Crystal & Symmetry & System & Functional & Average volume per atom [Å^3/atom] & measured \\
\hline
Co$_{2}$Ge (dicobalt germanide) & Pnma & - & DFT (r2SCAN) & 11 & - \\
La$_{4}$Bi$_{3}$Te & I4/mmm & - & r²SCAN+rVV10 & 36 & - \\
Tl$_{3}$InO$_{6}$ & Ia$\bar{3}$ & - & DFT (r2SCAN) & 14 & - \\
CaMgPCl & P-3m1 & - & hybrid DFT (HSE06) & 26 & - \\
ZrIrAl & P6$_{3}$/mcm & - & hybrid DFT (HSE06) & 17 & - \\
In$_{3}$Te$_{4}$ & R$\bar{3}$m & - & r²SCAN+rVV10 & 31 & - \\
Sr$_{8}$Zn$_{15}$PdO$_{24}$ & Pmm2 & NM calculation & hybrid DFT (HSE06) & 12 & - \\
WC-type molybdenum mononitride & - & - & DFT (r2SCAN) & 10 & MoN (P63mc): volume 10.01 Å³/atom (diffraction) \\
rhombohedral bismuth ferrite & - & - & r²SCAN+U & 13 & volume 12.48 Å³/atom (diffraction) \\
ordered K$_{6}$Mg$_{0.75}$Hg$_{0.25}$I$_{8}$ & Pm$\bar{3}$m & - & r²SCAN+rVV10 & 44 & - \\
Hf$_{4}$CdGaBi$_{2}$N$_{2}$ & P6$_{3}$/mmc & - & DFT (r2SCAN) & 20 & - \\
LiMoO$_{2}$ & P$\bar{1}$ & - & DFT (r2SCAN) & 9 & - \\
Zn$_{4}$In & Cmcm & - & DFT (r2SCAN) & 17 & - \\
Ni$_{3}$Pd & P4/nmm & - & DFT (r2SCAN) & 12 & - \\
La$_{2}$YScO$_{6}$ & P2$_{1}$/c & - & DFT (r2SCAN) & 14 & - \\
Sr$_{2}$Bi$_{3}$FeO$_{12}$ & P$\bar{3}$1m & - & DFT (r2SCAN) & 15 & - \\
CsLaIr$_{4}$Si$_{4}$ & P4/mmm & - & DFT (r2SCAN) & 21 & - \\
NiBi (nickel bismuthide) & Cmcm & - & DFT (PBEsol) & 18 & - \\
Mg$_{16}$Cd$_{7}$SnSe$_{8}$S$_{16}$ & P1 & - & HSEsol & 24 & - \\
NaLiSr4Co16Al12Si4 & P4mm & - & DFT (r2SCAN) & 16 & - \\
CsNa$_{2}$Th$_{4}$Mg$_{6}$P$_{6}$N$_{4}$F & I4/mmm & - & r²SCAN+rVV10 & 20 & - \\
BiGaS$_{3}$ & Pcca & - & r²SCAN+rVV10 & 24 & - \\
Ni$_{29}$Ir$_{2}$O$_{32}$ & C2/m & - & r²SCAN+U & 9 & - \\
Li$_{2}$MgGeSe$_{4}$ & Pmn2$_{1}$ & - & r²SCAN+rVV10 & 24 & - \\